DFT results

tetragonal Pd1 S8 Ti4 in I4̄m2 by MACE-MPA-0 (machine-learned potential) → elastic tensor component C11 92.80 GPa, elastic tensor component C12 39.56 GPa, elastic tensor component C13 76.05 GPa, elastic tensor component C33 53.64 GPa, elastic tensor component C44 27.19 GPa
triclinic Ba4 Ge3 O12 Sn1 in P1 by DFT-PBEsol → calculated bandgap 2.86 eV
monoclinic In2 S3 Se1 Zn1 in Cm by DFT-PBEsol → average electron effective mass 0.16 m₀
hexagonal Cd3 S1 Se2 in P6₃mc, V_Cd⁰ center (next to 4 Se), 48 atoms per supercell, pure elements as reference by DFT-PBEsol (remark: doubtful) → formation energy 3.24 eV
orthorhombic Na1 Nb3 O8 in Pmmn, Hf_Nb center (4-fold site), site fraction 1/12 by MACE-MPA-0+D3(BJ) (machine-learned potential) → energy of substitution -1.55 eV
monoclinic Cu2 Fe1 Sc8 (110) surface in C2/m, 8.9 Å thin film by DFT-PBEsol → electronic DOS in a window of about ±0.2 eV centered on the Fermi energy 1.187 states/eV per atom
hexagonal In1 Sn1 in P6̄m2, Ga_In center, site fraction 1/18 by r²SCAN+SOC (remark: doubtful: it includes the strain energy of another functional's geometry) → energy of substitution 0.26 eV
cubic Hf1 In1 Mn4 in F4̄3m, Zr_Hf center, site fraction 1/4 by MACE-MPA-0 (machine-learned potential) → energy of substitution 0.07 eV
tetragonal Fe2 Mn1 Ni3 in P4/mmm by DFT (LDA) → calculated bandgap 0.00 eV
tetragonal Sc4 Zn1 Zr1 in P4/mmm, Au_Zn center, site fraction 1/4 by DFT (r2SCAN) → energy of substitution -0.81 eV
trigonal H6 Ir1 Li1 Rb2 (112̄0) surface in P3̄m1, 8.9 Å thin film by hybrid DFT (HSE06) → vertical distance between the film's topmost and bottommost nuclei 8.210 Å, shortest interatomic distance 1.660 Å
tetragonal Ag3 Cu7 (101) surface in P4/mmm, 8.4 Å thin film by DFT (r2SCAN) → mean NN distance 2.522 Å, vertical distance between the film's topmost and bottommost nuclei 7.854 Å, shortest interatomic distance 2.385 Å
InAl3Sb4 in Cm, (010) surface, 6.6 Å film by hybrid DFT (HSE06) → CBM depth below vacuum 4.62 eV
Y3ScAg2 in P4/mmm by HSE03 → calculated bandgap 0.00 eV
YCoBN in P4/nmm, neutral Y vacancy, 32-atom cell, from the pure elements by DFT (r2SCAN) → formation energy 5.81 eV
tetragonal La1 Pt2 Si1 Zn1 in P4/nmm, Pt_Si⁰ center, 30 atoms per supercell, pure elements as reference by PET-OMAD-S (machine-learned potential) → formation energy 1.33 eV
D019 WIr₃, Ru_Ir center, site fraction 1/18 by hybrid DFT (HSE06) → electronic DOS in a window of about ±0.4 eV centered on the Fermi energy 0.407 states/eV per atom
monoclinic Ni3 Si4 in C2/m by DFT (r2SCAN) → optical reflectivity at a wavelength of 589 nm 47.86 %, index of refraction n for 589 nm light 3.504, imaginary part of the refractive index at 589 nm 2.568, index of refraction n for 193 nm light 1.629, imaginary part of the refractive index at 193 nm 2.628
tetragonal Ag1 Al1 Cd2 O4 (100) surface in I4̄2m, 10.1 Å thin film by DFT (LDA) → CBM depth below vacuum 6.57 eV
trigonal Au6 Ca2 Sb1 (101̄0) surface in P3̄m1, 11.0 Å thin film by HISS (remark: doubtful: it includes the strain energy of another functional's geometry) → surface energy σ 0.83 J m-2
tetragonal Ag4 Sr1 (100) surface in I4/mmm, 8.6 Å thin film by HISS+SOC (remark: doubtful) → electronic DOS in a window of about ±0.2 eV centered on the Fermi energy 0.327 states/eV per atom
Lu₃Al₅O₁₂ garnet, Ti_Lu center, site fraction 1/12 by hybrid DFT (HSE06) → calculated largest Eg near the Fermi energy 3.273 eV, calculated E_LUMO − E_HOMO 3.273 eV, total spin magnetic moment of the cell 1 Bohr magnetons, maximum atom-resolved spin moment 0.835 Bohr magnetons [lab value: undoped Lu3Al5O12 (Ia-3d): optical gap = 7.28 eV (8 K, host exciton peak)]
V3Al2C in P4132 by optB88-vdW → electronic DOS in a window of about ±0.4 eV centered on the Fermi energy 0.538 states/eV per atom
petedunnite (CaZnSi₂O₆) by vdW-DF → calculated largest Eg near the Fermi energy 4.655 eV, calculated E_LUMO − E_HOMO 4.655 eV